First-principles data

Q: What does r2SCAN give for NdAl(BO₃)₂ in R-3, No. 148?
A: The volume is 10.3 Å3/atom.

Q: What does r2SCAN give for LaMg₂NbN₄ in Pnma, No. 62?
A: The volume is 14.9 Å3/atom.

Q: What does r2SCAN give for Cu2BeO2 in I41/acd?
A: The volume is 12.1 Å3/atom.

Q: What does r2SCAN give for Y4Mg3In14Sn3N24 in P3?
A: The volume is 15.2 Å3/atom.

Task: estimate the r2SCAN+rVV10 result for Ra4Ba4PtHf7O24 in P-3m1.
Answer: volume 14.9 Å3/atom

Task: estimate the r2SCAN+rVV10 result for ZrTi2Nb4In in P4mm.
Answer: volume 18.7 Å3/atom

Task: estimate the r2SCAN result for TiRe₄N₃ in P6₃/mmc, No. 194.
Answer: volume 10.9 Å3/atom

Q: What does r2SCAN+U give for Cs₂Ni₂(SeO₄)₃ in P2₁3, No. 198?
A: The volume is 14.9 Å3/atom.

Task: estimate the r2SCAN result for Sc₄N₃ in C2/c, No. 15.
Answer: volume 13.2 Å3/atom

Task: estimate the r2SCAN+U result for CrThAsO₆ in P-31c, No. 163.
Answer: volume 12.1 Å3/atom

Q: What does PBEsol give for Zr3B3N in Cmcm?
A: The volume is 11.5 Å3/atom.

Q: What does r2SCAN give for Y₃RuSe₂ in Immm, No. 71?
A: The volume is 24.1 Å3/atom.

Q: What does r2SCAN give for strontium titanium trioxide (SrTiO₃) in R3m, No. 160?
A: The volume is 12.0 Å3/atom.
Experimentally, SrTiO3 (Pm-3m) has a volume of 11.91 Å³/atom (diffraction).

Task: estimate the r2SCAN result for Ta₃W₂B₅ in C2/c, No. 15.
Answer: volume 10.8 Å3/atom

Q: What does r2SCAN+rVV10 give for Bi₂Mg₂Te₅ in P-3m1, No. 164?
A: The volume is 31.2 Å3/atom.

Task: estimate the PBEsol result for ZrTa₂Nb₅ in I4/mmm, No. 139.
Answer: volume 18.0 Å3/atom

Task: estimate the r2SCAN result for Sr₆Mg₂₃Cd in Fm-3m, No. 225.
Answer: volume 28.1 Å3/atom

Q: What does r2SCAN+rVV10 give for Th₂Sn₅N₂ in I4/mmm, No. 139?
A: The volume is 24.4 Å3/atom.

Task: estimate the PBEsol result for Sn₂AsS in R-3m, No. 166.
Answer: volume 23.3 Å3/atom

Task: estimate the r2SCAN result for NdZn₃Pb in I4mm, No. 107.
Answer: volume 21.2 Å3/atom

Task: estimate the PBEsol result for Ta4IrSi3 in I4/mcm.
Answer: volume 15.1 Å3/atom

Task: estimate the r2SCAN result for Zr₃AlC₂ MAX phase.
Answer: volume 16.0 Å3/atom

Q: What does PBEsol give for Ca3B7C13 in Pmm2?
A: The volume is 11.4 Å3/atom.

Task: estimate the PBEsol result for Ir₂HfGa in I4/mmm, No. 139.
Answer: volume 15.4 Å3/atom